Task: estimate the HSE06 hybrid DFT result for CaMg5P4 in No. 164.
Answer: formation energy -0.91 eV per atom

Task: estimate the DFT (PBEsol) result for Pb2NiN2 in No. 69 (remark: doubtful: it relaxed to a cell whose proportions differ from the given one's by over 8%).
Answer: formation energy 0.60 eV per atom

Task: estimate the PBEsol+D3(BJ) result for In8As5Sb3 in R3m (remark: doubtful: it includes the strain energy of another functional's geometry).
Answer: formation energy -0.04 eV per atom

Task: estimate the r2SCAN+D3(BJ)-ATM result for CuAl3P2Se2 in No. 115.
Answer: formation energy -0.73 eV per atom

Task: estimate the DFT (PBEsol) result for RhCu5 in No. 123.
Answer: formation energy 0.05 eV per atom

Q: What does r2SCAN+rVV10+SOC give for SnWS4 in No. 10?
A: The formation energy is -0.55 eV per atom.

Q: What does r2SCAN+D4 give for BaSrHgSb2 in No. 36?
A: The formation energy is -1.01 eV per atom.

Q: What does DFT-LDA give for Ag2Ni3As in No. 166?
A: The formation energy is -0.05 eV per atom.

Q: What does PET-OMAD-S (machine-learned potential) give for TaRh in No. 123?
A: The formation energy is -0.48 eV per atom.

Q: What does DFT-LDA give for SbGaSO6 in P312 (remark: doubtful: it includes the strain energy of another functional's geometry)?
A: The formation energy is -1.57 eV per atom.

Task: estimate the r2SCAN+SOC result for Ag2CdGeTe4 in No. 121 (remark: doubtful: it includes the strain energy of another functional's geometry).
Answer: formation energy -0.20 eV per atom

Q: What does HSE06 hybrid DFT give for BeCdSn2Bi4 in I-4?
A: The formation energy is 0.11 eV per atom.

Experiment gives BaMoO4 (I41/a) a formation enthalpy of -1547 kJ/mol (powder, 298.15 K, solution calorimetry).
Task: estimate the r2SCAN meta-GGA result for BaMoO4 in No. 63.
Answer: formation energy -2.76 eV per atom

Task: estimate the r2SCAN+D3(BJ) result for BaV2As2O11 in R-3m.
Answer: formation energy -2.08 eV per atom

Task: estimate the WC result for Ba2Sr2SSe3 in Pmmm.
Answer: formation energy -2.23 eV per atom

When IBr (Cmc21) is measured, the formation enthalpy is -10.5 kJ/mol, or -0.0544 eV/atom (298 K).
Q: What does rVV10 give for IBr in No. 14?
A: The formation energy is -0.50 eV per atom.